First-principles data

Formula  Space group  System  Method  Remark  Result  measured
CdIn3Ir4Rh4Al4  P-43m  -  SevenNet-0 (machine-learned potential)  -  formation energy per atom -0.5 eV/atom  -
Ir4Cu3Al  I4/mmm  -  LAK  -  calculated bandgap energy 0.0 eV  -
RhCo5Ni4  P3m1  -  DFT-PBEsol  -  DOS near EF (about ±0.2 eV) 1.096 states/eV per atom; electron spin polarization in an energy window around EF -56.20 %; highest spin magnetic moment among all atomic sites 1.766 μB  -
UCoAl  P-62m  under biaxial strain of +2.25% in the (0001) plane  rMS-RPBEl  -  calculated bandgap energy 0.0 eV  unstrained UCoAl (P-62m): band gap 0 eV (a metal, no gap)
GeAsSe  Pnna  under biaxial strain of +1.5% in the (001) plane  CAM-B3LYP  -  calculated bandgap energy 4.9 eV  -
C8H4Cl2N2  C2/c  at 2 GPa  rVV10  without LO-TO splitting  highest optical phonon frequency at Γ 3125 cm⁻¹  -
VSn2  P6422  -  DFT-r2SCAN  doubtful  V/N 20 Å^3/atom  VSn2 (Fddd): volume 20.24 Å³/atom (diffraction)
Au6In2Bi  C2/m  -  DFT-HSE06  -  V/N 20 Å^3/atom  -
AuCuZn2  Pmmn  -  PET-OMat-S (machine-learned potential)  without LO-TO splitting  highest optical phonon frequency at Γ 197 cm⁻¹  -
C7H7IN2Se  P-1  at 2 GPa  PET-OMat-S+D3(BJ) (machine-learned potential)  -  V/N 11 Å^3/atom  -
As2S3  Pnma  -  r²SCAN+D3(BJ)  -  V/N 22 Å^3/atom  As2S3 (P21/c): volume 23.14 Å³/atom (diffraction)
NbCu2  I4/mmm  -  DFT-r2SCAN  -  compression modulus 168 GPa  -
Ir4AuSn5  P4/mmm  using the Co4AuSn5 cell parameters  DFT-r2SCAN  doubtful  DOS near EF (about ±0.2 eV) 0.609 states/eV per atom  -
HfSSe  -  2D form, using the TaSSe cell parameters  DFT-r2SCAN  -  average nearest-neighbor distance ⟨dNN⟩ 2.547 Å; distance between the outermost atomic planes 3.307 Å; mean bond length between the Hf site and its 6 nearest neighbours 2.570 Å  -
Sn2GeS6  R-3  -  TASK  -  hole effective mass (harmonic mean over directions) 1.446 m_e  -
Mg2PdO4  Cmmm  -  MACE-MPA-0 (machine-learned potential)  -  V/N 11 Å^3/atom  -
AgAu4AlSn2  Pmm2  -  SG4  -  V/N 19 Å^3/atom  -
Ti2FeCu9  P4/mmm  using the Ti2FeNi9 cell parameters  DFT-r2SCAN  -  DOS near EF (about ±0.4 eV) 0.929 states/eV per atom; electron spin polarization in an energy window around EF -4.41 %; highest spin magnetic moment among all atomic sites 2.953 μB  -
KTlBiH  P3m1  -  DFT (LDA)  -  compression modulus 22 GPa  -
Mn7Ga2O6  C2/m  -  DFT-r2SCAN  -  D_calc 5.592 g/cm^3; average nearest-neighbor distance ⟨dNN⟩ 2.072 Å; lattice parameter along the a axis 17.40 Å; unit cell dimension b 2.960 Å; lattice constant c 7.406 Å; lattice parameter β (conventional cell) 105.1 deg  -
Sc5In3  C2/m  -  MACE-MPA-0 (machine-learned potential)  doubtful  V/N 24 Å^3/atom  -
ZnAl2GeN4  Pm  -  rev-vdW-DF2  -  calculated direct gap Eg,dir 1.617 eV  -
HgCdSeTe  P-4m2  -  PET-OMat-S (machine-learned potential)  -  isotropic shear modulus μ (Hill approximation) 14.24 GPa; Hill-averaged Young's modulus 37.97 GPa; elastic constant C11 62.75 GPa; elastic constant C12 19.74 GPa; elastic constant C13 32.07 GPa; elastic constant C33 47.38 GPa  -
Sc2TaPO8  Cmmm  at 6 GPa  DFT-r2SCAN  -  V/N 10 Å^3/atom  -